Simulation summary

C14H12N2O4 (P-1) ((001) in-plane biaxial strain of -1.6%) was studied in rVV10 (remark: doubtful: the cell isn't fully relaxed), where its average volume per atom equals 9 A^3/atom. When unstrained C14H12N2O4 (P-1) is measured, the volume is 9.58 Å³/atom (150 K, diffraction).

Within optB88-vdW, cubic strontium titanium trioxide (Pm-3m) ((111) in-plane biaxial strain of +2.4%) is found to have an elastic strain energy of 15.56 meV atom⁻¹ and a mean biaxial stress (tension positive) of 8.258 GPa.

Within HSE06+D3, Ba2SOCl2 (C2) (on the lattice of Ca2SOCl2) is found to have a mean nearest-neighbor separation of 2.330 Å.

Within DFT (PBEsol), BaZrAs2 (P63/mmc) ((10-10) in-plane biaxial strain of -0.5%) is found to have an electronic DOS in a window of about ±0.2 eV centered on the Fermi energy of 0.205 states/eV per atom, an elastic strain energy of 0.504 meV atom⁻¹ and a mean biaxial stress (tension positive) of -0.602 GPa.

Within OFR2, ScNi4Li (F-43m) is found to have an E_f of -0.3 eV atom⁻¹.

Pt2Pd5 (C2/m) ((001) in-plane biaxial strain of -1%) was studied in EAM (force field), where its elastic strain energy equals 2.411 meV atom⁻¹ and its mean biaxial stress (tension positive) equals -2.658 GPa.

Within DFT (PBEsol), V4CuAgGa2 (Pm) is found to have an average volume per atom of 14 A^3/atom.

Within DFT (r2SCAN), CsCl-type thallium monobromide (Pm-3m) is found to have a m_e* of 0.22 m_e. Measurements on it find an electron mass of 0.525 m_e (CsCl structure, polaron mass, R point).

Within HSE06+D3, GaS (R-3m) (+2% biaxial strain in the (10-10) plane) is found to have an average volume per atom of 23 A^3/atom. Experiment gives unstrained GaS (P63/mmc) a volume of 21.57 Å³/atom (diffraction).

Within DFT (PBEsol), Hf8NiAu3 (P4/mmm) is found to have an average volume per atom of 19 A^3/atom.

MnCo6 (C2/m) was studied in DFT (PBEsol) (remark: doubtful), where its average nearest-neighbor distance at the 12-coordinate Co site equals 2.441 Å.

Within SOGGA, CoAuAl (F-43m) (remark: not the ground state) is found to have an electronic DOS in a window of about ±0.2 eV centered on the Fermi energy of 1.752 states/eV per atom, a mean carrier speed at the Fermi energy of 1.796 10⁵ m/s, a spin polarization ratio near the Fermi energy of -74.19 % and a maximum atom-resolved spin moment of 1.422 μ_B.

Within HSE06+D3, C6H12S2 (P-1) is found to have a theoretical minimum direct band gap of 3.463 eV.

Pb2TaO4 (I4/mmm) (on the lattice of Ba2TaO4) was studied in TM, where its electronic DOS in a window of about ±0.2 eV centered on the Fermi energy equals 0.413 states/eV per atom.

Within SCAN, As2O3 (P63mc) (at 12 GPa) is found to have a theoretical minimum direct band gap of 1.725 eV. In the lab, As2O3 (monoclinic, P21/c) at ambient pressure shows a band gap of 4.0 eV.

Within optB86b-vdW, Mg2LaInSi (I4mm) (remark: doubtful: it includes the strain energy of another functional's geometry) is found to have an E_f of -0.4 eV atom⁻¹.

Within evGW@r2SCAN, Sc6TeO12 (R-3) is found to have an optical absorption threshold at 10 per micron of 7.590 eV, a R(589 nm) of 9.873 %, a refractive index n (λ = 589 nm) of 1.916, an absorption index k at 589 nm of 0.000, a refractive index n (λ = 193 nm) of 2.265 and an absorption index k at 193 nm of 0.000.

Ti3VRu4 (P4/mmm) (using the Ti3VFe4 cell parameters) was studied in EV93, where its electronic DOS in a window of about ±0.2 eV centered on the Fermi energy equals 0.468 states/eV per atom.

Within PET-MAD-S 1.6 (machine-learned potential), a 2D form of Hf4Se3Te5 (both in-plane lattice constants changed by -0.75%) is found to have an elastic strain energy of 1.028 meV atom⁻¹ and an average in-plane stress (tensile positive) of -0.513 N/m.

Within SevenNet-l3i5+D3(BJ) (machine-learned potential), AuAlTiSe4 (I-4) is found to have an E_f of -0.6 eV atom⁻¹.

Within PET-OMat-S (machine-learned potential), Mn2Ga2AlIn (Pmm2) (Pmm2 configuration, 100% heteroatomic pairs) is found to have a ΔE vs. Amm2 order of 2.640 meV atom⁻¹.

Sc4Li4Te7Se (R3m) was studied in evGW0@PBEsol, where its theoretical E_gap equals 1.5 eV.

Hf5In4Al (P4/mmm) was studied in HSE12s+SOC, where its average volume per atom equals 21 A^3/atom.

Within DFT (PBEsol), manganese aluminum germanide (Pmmn) (↑↑↓↓ spin order) is found to have an electronic DOS in a window of about ±0.4 eV centered on the Fermi energy of 0.562 states/eV per atom and a maximum atom-resolved spin moment of 1.859 μ_B. When MnAlGe (P4/nmm) is measured, the ordered moment is 1.4 μB (powder, for Mn, neutron diffraction).